First-principles data

ZrWSi4 [P2] / MACE-MPA-0 (machine-learned potential) (remark: without LO-TO splitting) / highest zone-center phonon 390 cm⁻¹
ZrO2 [P4_2/nmc] / PBE (remark: without LO-TO splitting) / highest zone-center phonon 627 cm⁻¹; vs experiment: highest zone-centre phonon 648 cm⁻¹ (tetragonal, powder, Raman spectroscopy)
Mg2GeO2Te2 [Cm] / MACE-MPA-0 (machine-learned potential) (remark: without LO-TO splitting) / highest zone-center phonon 636 cm⁻¹
ordered Cd0.5Zn0.5Te [P-4m2] / Stillinger-Weber (force field) (remark: without LO-TO splitting) / highest zone-center phonon 262 cm⁻¹
Lu3PbS4 [Pm-3m] / PBE (remark: without LO-TO splitting) / highest zone-center phonon 238 cm⁻¹
Mg2ZnO3 [P-3m1], +2% uniaxial strain along [0001] / PET-OMAD-S (machine-learned potential) (remark: without LO-TO splitting) / highest zone-center phonon 597 cm⁻¹
rock-salt PbTe / LDA (remark: without LO-TO splitting) / highest zone-center phonon 47 cm⁻¹; vs experiment: highest zone-centre phonon 31.69 cm⁻¹ (300 K, zone-centre TO phonon)
MgZnSnSiO6 [R3] / rigid-ion Morse (force field) (remark: without LO-TO splitting) / highest zone-center phonon 831 cm⁻¹
alpha-LiAlO2, +2.4% uniaxial strain along [1-100], other dimensions held / PBE (remark: without LO-TO splitting) / highest zone-center phonon 689 cm⁻¹
Pb2CoReO6 [I4/m] / SevenNet-0 (machine-learned potential) (remark: without LO-TO splitting) / highest zone-center phonon 666 cm⁻¹
In2PAs [P3m1] / PBE (remark: without LO-TO splitting) / highest zone-center phonon 308 cm⁻¹
6H-ZnS / r²SCAN+D3(BJ) (remark: without LO-TO splitting) / highest zone-center phonon 347 cm⁻¹; vs experiment: ZnS (F-43m): highest zone-centre phonon 277 cm⁻¹ (Raman scattering at room temperature)
alpha-cristobalite SiO2 [P41212], -1% uniaxial strain along [001] / non-SCC DFTB (tight binding) (remark: without LO-TO splitting) / highest zone-center phonon 1175 cm⁻¹; vs experiment: unstrained SiO2 (P41212): highest zone-centre phonon 1196 cm⁻¹ (powder, infrared spectroscopy)
Ba2ZrTiO6 [Amm2], +2% biaxial strain in the (100) plane / PET-MAD-S 1.6+D3(BJ) (machine-learned potential) (remark: without LO-TO splitting) / highest zone-center phonon 727 cm⁻¹
ordered GaSe0.5S0.5, two-dimensional (2D) nanosheet / PET-MAD-S 1.6 (machine-learned potential) (remark: without LO-TO splitting) / highest zone-center phonon 349 cm⁻¹
alpha-Zr, +1% biaxial strain in the (10-10) plane / EAM (force field) (remark: without LO-TO splitting) / highest zone-center phonon 181 cm⁻¹
RbYMn2O6 [P-6m2] / SevenNet-l3i5 (machine-learned potential) (remark: without LO-TO splitting) / highest zone-center phonon 664 cm⁻¹
Co4C2AsCl [P-6m2] / PET-OMat-S (machine-learned potential) (remark: without LO-TO splitting) / highest zone-center phonon 530 cm⁻¹
MoSSe, two-dimensional (2D) nanosheet / PET-OMat-S (machine-learned potential) (remark: without LO-TO splitting) / highest zone-center phonon 432 cm⁻¹
As2Sb2SeS3Te2, sheet / PET-OMat-S (machine-learned potential) (remark: without LO-TO splitting) / highest zone-center phonon 311 cm⁻¹
LiInTe2 [P3m1] / PBEsol (remark: without LO-TO splitting) / highest zone-center phonon 364 cm⁻¹
HfTa2C3 [P-3m1] / PBE (remark: without LO-TO splitting) / highest zone-center phonon 645 cm⁻¹
MgAl3 [Cmmm] / PBEsol (remark: without LO-TO splitting) / highest zone-center phonon 326 cm⁻¹
Bi2Te3 [R-3m], +0.8% biaxial strain in the (0001) plane / LDA (remark: without LO-TO splitting) / highest zone-center phonon 139 cm⁻¹; vs experiment: unstrained Bi2Te3 (R-3m): highest zone-centre phonon 137.6 cm⁻¹ (4 K, Raman scattering)